DFT results

With DFT-r2SCAN, we obtain for copper iron selenide in P4̄m2 (temperature: 300) a r2SCAN four-phonon scattering fraction for heat-carrying modes at 300 K of 24 % and a mean free path above which phonons carry half of the heat at 300 K (Boltzmann transport, r²SCAN) of 214.7 nm.

Calculations on rhenium boride (Re₃B) in R3̄c with DFT-r2SCAN yield a formation energy from the elements of 0.01 eV atom⁻¹.

Calculations on intermetallic Sc₃Ga₅ in Pnma with r2SCAN, for the best-conducting or the mean polarisation (remark: above a zero of ε1 at 1.24 eV that is too damped to count) yield a lowest plasmon resonance energy (max-conductivity or avg. polarization) of 14.39 eV.

With DFT-r2SCAN, we obtain for the (11-20) surface of K3Zn7InSn6Sb10 in R3c an ionization potential of 3.93 eV.

Calculations on palladium zinc sulfide (Pd₅ZnS) in P4/mmm with DFT-r2SCAN yield a width of the hyperbolic energy window of 0.00 eV, a CIELAB chroma C*ab of 4, a lightness index L* of 82, a colour coordinate a* of 1, a b* value of 4 and a smallest principal plasma frequency ħω_p of 2.67 eV.

Calculations on GaHIP in P3m1 with r2SCAN with independent particles and HSE06's gap yield an independent-particle electronic dielectric constant of 5.83, a theoretical maximum solar cell efficiency for a film 500 nm thick of 16.4 % and a linear absorption coefficient at a wavelength of 589 nm of 0.66 per μm.

With strained cells' stresses (r2SCAN), we obtain for LiTlTe2 in I-42d (temperature: 600, bands: hse06, carriers: holes, doping: 19) an AMSET input longitudinal modulus of 36 GPa.

Calculations on praseodymium osmium silicide (PrOs₂Si₂) in I4/mmm with DFT-r2SCAN yield a formation energy from the elements of -0.75 eV atom⁻¹.

With DFT-r2SCAN, we obtain for the (001) surface of intermetallic TbReCo in Cmcm a surface energy of 1.74 J m-2.

Calculations on LiPt2Al4 in R-3m with DFT-PBEsol yield a mass density of 7.89 g/cc and a N(EF) of 0.32 per eV per atom.

Experimentally, BaTeO3 (P21/m) has a volume of 18.76 Å³/atom (diffraction). With DFT-r2SCAN, we obtain for barium tellurite in P4₁ an average volume per atom of 19.5 Å³/atom.

Calculations on the (101̄2) surface of intermetallic TiNb₂ in P3̄m1 with r2SCAN+rVV10 yield a surface energy of 2.45 J m-2.

With DD-r2SCANH with spin-orbit coupling, we obtain for RhSnSbO6 in P42nm a calculated bandgap energy of 3.18 eV.

With DFT-PBEsol, we obtain for intermetallic TaMo₃Tc₄ in Im3̄m a net magnetization of 0.00 μ_B/atom.

With DFT-r2SCAN, we obtain for rubidium terbium fluoride (Rb₃TbF₆) in I4/mmm (remark: 4f moments left out) a net magnetization of 0.00 μ_B/atom.

With DFT-HSE06, we obtain for BaCaSn2Te2O12 in P312 a calculated bandgap energy of 4.62 eV.